Calculated properties

Formula & Space group & Functional & Cell volume per atom [Å^3/atom] & experimental value \\
\hline
monoclinic Cu2InGaSe2Te2 & C2 & PET-OMAD-S (machine-learned potential) & 25 & - \\
rhombohedral Ti2CSb & R-3m & r²SCAN+rVV10 & 15 & - \\
monoclinic Ba4CrCuF12 & C2/m & HSE06 & 16 & - \\
Ti2V3W & R-3m & r²SCAN & 15 & - \\
tetragonal Sc5Ag4Si & P4/mmm & r²SCAN & 20 & - \\
rhombohedral KClF6 & R-3 & r²SCAN & 14 & - \\
Ce2AuP2O & C2/m & PBEsol & 19 & volume = 20.25 Å³/atom (293 K, diffraction) \\
orthorhombic BaMg2S3 & Immm & MACE-MPA-0 (machine-learned potential) & 24 & - \\
BaSrTa2Ir2 & P4mm & PET-MAD-S 1.6 (machine-learned potential) & 27 & - \\
tetragonal Ta2MoPt & P4/mmm & r²SCAN & 17 & - \\
Ga5Sb3Se3 & Pmm2 & PBEsol & 28 & - \\
triclinic Hf2Nb2Se3STe4 & P1 & r²SCAN+D3(BJ) & 26 & - \\
orthorhombic ordered Mg0.25Cd0.75O & Cmmm & r²SCAN & 12 & - \\
cubic TaW2Mo & F-43m & PBEsol & 16 & - \\
tetragonal Cs2CaI2Cl2 & I4/mmm & PBEsol & 45 & - \\
orthorhombic RuCo2NiPtAl5 & Amm2 & PET-OMat-S (machine-learned potential) & 13 & - \\
monoclinic Ti5Pd & P2/m & HSE06 & 16 & - \\
FeRh5Ga4 & P4/mmm & r²SCAN & 13 & - \\
orthorhombic ordered ZnS0.2Te0.8 & Imm2 & r²SCAN & 27 & - \\
orthorhombic Ag & Cmcm & PBEsol & 17 & Ag (Fm-3m): volume = 17.06 Å³/atom (diffraction) \\
tetragonal Pt8Si & I4/mmm & PET-MAD-S 1.6 (machine-learned potential) & 15 & - \\
orthorhombic Ir21AlCd2 & Immm & r²SCAN & 14 & - \\
monoclinic PbCO2Cl & C2/m & HSE06 & 17 & - \\
orthorhombic RuCo2Ni3Al6 & Pmm2 & HSE06 & 12 & - \\
orthorhombic CaPtSi & Pnma & r²SCAN & 19 & - \\
tetragonal TaAu5 & P4/mmm & PBEsol & 17 & - \\
monoclinic LaBiO3 & P21/c & MACE-MPA-0 (machine-learned potential) & 18 & - \\
monoclinic Rb3RhCl5F & Cm & r²SCAN & 32 & - \\
monoclinic Hf2TiSe2Te4 & C2/m & r²SCAN+D3(BJ) & 28 & - \\
BaSr2Mg2In2 & R-3m & PBEsol & 34 & - \\
CdHgSeTe & Pmc21 & MACE-MPA-0 (machine-learned potential) & 34 & - \\
tetragonal Hf2Pt2AlSb & I-42d & PBEsol & 20 & - \\